According to r2SCAN+rVV10, vacancy-compensated Sr-doped Pca2₁ HfO2, Sr on 3.12% of cation sites and vacancies on 1.56% of O sites ((111) film at +3% biaxial strain, one quasi-random Hf31SrO63 cell) (remark: not checked against measurements) has an a lattice parameter of 5.313 Å, a cell parameter b of 5.087 Å and a c of 5.115 Å.
According to hybrid DFT (HSE06), In-doped wurtzite GaN with In on 25% of cation sites (stress-free, one quasi-random Ga36In12N48 cell) (remark: not checked against measurements) has an a lattice parameter of 3.272 Å and a c of 5.304 Å.
According to DFT (LDA), B-doped wurtzite Al0.67Sc0.33N with B on 16.7% of cation sites ((0001) film at -2% biaxial strain, one quasi-random Al24Sc16B8N48 cell) (remark: not checked against measurements) has an a lattice parameter of 3.135 Å and a c of 4.884 Å.
At the DFT-PBEsol level, r-TiO2 (rutile phase) ((110) film clamped to the lattice of WO2, space group Imma, the ideal rutile cell's axes a ≤ b) (remark: not checked against measurements) shows a unit cell parameter a of 4.766 Å, a unit-cell edge length b of 4.766 Å, a lattice constant c of 2.769 Å, a V/Z of 31.40 Å^3 and a maximum deviation of the cell angles from 90° of 3.0 deg.
At the DFT (LDA) level, planar-constrained hexagonal h-GaN with 4.17% of the cations replaced by In (stress-free, one quasi-random Ga46In2N48 cell) (remark: not checked against measurements) shows an a lattice parameter of 3.294 Å and a c of 4.694 Å.
At the DFT (LDA) level, polar o-ZrO2 co-doped with cation-site Ta (3.12%) and anion-site N (1.56%) (stress-free, one quasi-random Zr31TaO63N cell) (remark: not checked against measurements) shows an a lattice parameter of 5.210 Å, a cell parameter b of 5.011 Å and a c of 5.029 Å.
At the DFT (r2SCAN) level, Lu-doped wurtzite AlN with Lu on 16.7% of cation sites ((0001) film at +1% biaxial strain, one quasi-random Al40Lu8N48 cell) (remark: not checked against measurements) shows an a lattice parameter of 3.243 Å and a c of 5.014 Å.
At the DFT (r2SCAN) level, vacancy-compensated Sc-doped Pca2₁ Hf0.5Zr0.5O2, Sc on 6.25% of cation sites and vacancies on 1.56% of O sites (stress-free, one quasi-random Hf15Zr15Sc2O63 cell) (remark: not checked against measurements) shows an a lattice parameter of 5.257 Å, a cell parameter b of 5.051 Å and a c of 5.089 Å.
At the r2SCAN+rVV10 level, w-Al0.750Yb0.250N with a 180° domain wall on (10-10) (the zigzag inversion boundary IDB*, one random arrangement of 216 sites) shows a monodomain lattice parameter a of 3.273 Å and a single-domain lattice parameter c of 5.070 Å.
According to DFT-PBEsol, vacancy-compensated La-doped Pca2₁ Hf0.75Zr0.25O2, La on 6.25% of cation sites and vacancies on 1.56% of O sites (stress-free, one quasi-random Hf23Zr7La2O63 cell) (remark: not checked against measurements) has an a lattice parameter of 5.265 Å, a cell parameter b of 5.052 Å and a c of 5.094 Å.
At the r2SCAN+rVV10 level, layered hexagonal (held flat) AlN with Lu on 33.3% of the cation sites (clamped to the wurtzite phase's (0001) plane at +3% biaxial strain, one quasi-random Al32Lu16N48 cell) (remark: not checked against measurements) shows an a lattice parameter of 3.411 Å and a c of 4.533 Å.
According to DFT (LDA), HfO2 (polar orthorhombic, Pca2_1) co-doped with Al on 6.25% and Ti on 3.12% of cation sites, with charge-compensating vacancies on 1.56% of the O sublattice (stress-free, one quasi-random Hf29Al2TiO63 cell) (remark: not checked against measurements) has an a lattice parameter of 5.170 Å, a cell parameter b of 4.946 Å and a c of 4.984 Å.
According to DFT-PBEsol, sphalerite-structure ZnO:(Li,In) with 8.33 at.% Li and 8.33 at.% In relative to all cations (stress-free, one quasi-random Zn40Li4In4O48 cell) (remark: not checked against measurements) has an a lattice parameter of 4.572 Å.
According to DFT-PBEsol, Al0.75Sc0.25N in the sodium chloride structure with Ca occupying 6.25% of the cation positions and 2.08% of the N positions left vacant to balance the charge (stress-free, one quasi-random Al33Sc12Ca3N47 cell) (remark: not checked against measurements) has an a lattice parameter of 4.228 Å.
Experimentally, YPb3 (Pm-3m) has a = 4.813 Å (experimental value quoted from Havinga et al. 1970). According to RPBE, YPb3 (Pm-3m, No. 221) has a unit-cell parameter a of 4.957 Å.
According to DFT-PBEsol, anatase TiO2 with 2 Zr for Ti in 8 formula units (one quasi-random cell, stress-free, space group P-1, the ideal anatase cell's axes a ≤ b) (remark: not checked against measurements) has a unit cell parameter a of 3.823 Å, a unit-cell edge length b of 3.825 Å, a lattice constant c of 9.876 Å, a V/Z of 36.10 Å^3 and a maximum deviation of the cell angles from 90° of 0.2 deg.
According to DFT (LDA), Mg-doped wurtzite ZnO with Mg on 66.7% of cation sites ((0001) film at -1% biaxial strain, one quasi-random Mg32Zn16O48 cell) (remark: not checked against measurements) has an a lattice parameter of 3.196 Å and a c of 5.121 Å.
According to DFT-PBEsol, layered hexagonal (held flat) ZnO with Ca on 25% of the cation sites (stress-free, one quasi-random Zn36Ca12O48 cell) (remark: not checked against measurements) has an a lattice parameter of 3.533 Å and a c of 4.570 Å.
According to DFT (LDA), Y-doped wurtzite Al0.75Sc0.25N with Y on 8.33% of cation sites ((0001) film at +2% biaxial strain, one quasi-random Al32Sc12Y4N48 cell) (remark: not checked against measurements) has an a lattice parameter of 3.331 Å and a c of 4.824 Å.
At the DFT (LDA) level, the anatase polymorph of TiO2 with 1 Ba and 2 Ta incorporated substitutionally at Ti sites for every 16 formula units (lowest arrangement found, stress-free, space group P1, the ideal anatase cell's axes a ≤ b) (remark: not checked against measurements) shows a unit cell parameter a of 3.753 Å, a unit-cell edge length b of 3.767 Å, a lattice constant c of 10.153 Å, a V/Z of 35.87 Å^3 and a maximum deviation of the cell angles from 90° of 1.4 deg.
According to RPBE, MoPt2-type WPt2 (axes a < b < c) has a unit-cell parameter a of 2.808 Å, a cell parameter along the b axis of 3.994 Å and a lattice constant c of 8.396 Å.
According to DFT (r2SCAN), planar-constrained hexagonal h-Al0.67Sc0.33N with 50% of the cations replaced by Ga (stress-free, one quasi-random Ga24Sc16Al8N48 cell) has an a lattice parameter of 3.449 Å and a c of 4.496 Å.
At the hybrid DFT (HSE06) level, wurtzite AlN with 16.7% B on the cation sublattice, the B atoms occupying only every other basal plane (stress-free, Al40B8N48 cell) (remark: not checked against measurements) shows an a lattice parameter of 3.041 Å and a c of 4.823 Å.
In the lab, LiPt (P-6m2) shows a = 2.728, c = 4.226 Å (diffraction). At the DFT (r2SCAN) level, LiPt (P-6m2, No. 187) shows a unit-cell parameter a of 2.7393 Å and a lattice constant c of 4.1864 Å.
At the DFT (LDA) level, rocksalt-structured GaN with substitutional Er at a cation fraction of 50% (stress-free, one quasi-random Ga24Er24N48 cell) (remark: not checked against measurements) shows an a lattice parameter of 4.574 Å.
According to DFT-PBEsol, wurtzite AlN with 25% Y on the cation sublattice, the Y atoms occupying only every other basal plane (stress-free, Al36Y12N48 cell) (remark: not checked against measurements) has an a lattice parameter of 3.285 Å and a c of 5.178 Å.
At the DFT-PBEsol level, Al-doped rutile TiO2 with 2 Al replacing Ti and 1 O vacancy per 16 formula units (lowest arrangement found, (110) film at -2% biaxial strain, space group Fmm2, the ideal rutile cell's axes a ≤ b) (remark: not checked against measurements; the rutile cell can't hold a distortion that may lower it; for one orientation of the dopants) shows a unit cell parameter a of 4.576 Å, a unit-cell edge length b of 4.576 Å, a lattice constant c of 2.874 Å, a V/Z of 30.05 Å^3 and a maximum deviation of the cell angles from 90° of 3.3 deg.
According to DFT-PBEsol, Mg-doped wurtzite ZnO with Mg on 16.7% of cation sites ((0001) film at -2% biaxial strain, one quasi-random Zn40Mg8O48 cell) (remark: not checked against measurements) has an a lattice parameter of 3.172 Å and a c of 5.302 Å.
At the DFT (r2SCAN) level, wurtzite AlN co-doped with Be (16.7% of cation sites) and Zr (16.7% of cation sites) (stress-free, one quasi-random Al32Be8Zr8N48 cell) (remark: not checked against measurements) shows an a lattice parameter of 3.177 Å and a c of 4.919 Å.
According to r2SCAN+rVV10, planar-constrained hexagonal h-Al0.67Sc0.33N with 8.33% of the cations replaced by B (clamped to the wurtzite phase's (0001) plane at -1% biaxial strain, one quasi-random Al28Sc16B4N48 cell) (remark: not checked against measurements) has an a lattice parameter of 3.213 Å and a c of 4.669 Å.
At the DFT-PBEsol level, Pca2_1 HfO2:Si with 3.12% Si on the cation sublattice and 1.56% uncompensated O vacancies on the O sublattice (stress-free, one quasi-random Hf31SiO63 cell) (remark: not checked against measurements) shows an a lattice parameter of 5.229 Å, a cell parameter b of 5.000 Å and a c of 5.014 Å.
At the DFT (LDA) level, polar orthorhombic (Pca21) HfO2 ((011) film at +1% biaxial strain) (remark: not checked against measurements) shows an a lattice parameter of 5.234 Å, a cell parameter b of 4.978 Å and a c of 5.004 Å.